DFT results

According to revTPSS, MnCdTe2 [Pmmm, orthorhombic] (+3.6% shear strain between [010] and [100]) has a maximum local spin moment of 4.150 μ_B.
In the lab, Ni2SiO4 (Pnma) shows an ordered moment of 2.08 μB (for Ni, the larger of two sites' moments, at 2 K, by neutron diffraction, on a powder). At the AM05 level, dinickel orthosilicate spinel (+2.4% biaxial strain in the (111) plane, other dimensions held) shows a maximum local spin moment of 1.551 μ_B.